{"formula": "MgO (magnesia)", "sg": "#194", "measured": "MgO (rock salt, Fm-3m): band gap = 7.83 eV", "xc": "an optimally tuned hybrid", "computed band gap [eV]": 7.89}
{"formula": "PbCu16Be7Ge8Te32", "sg": "#81", "xc": "HSEsol", "computed band gap [eV]": 0.35}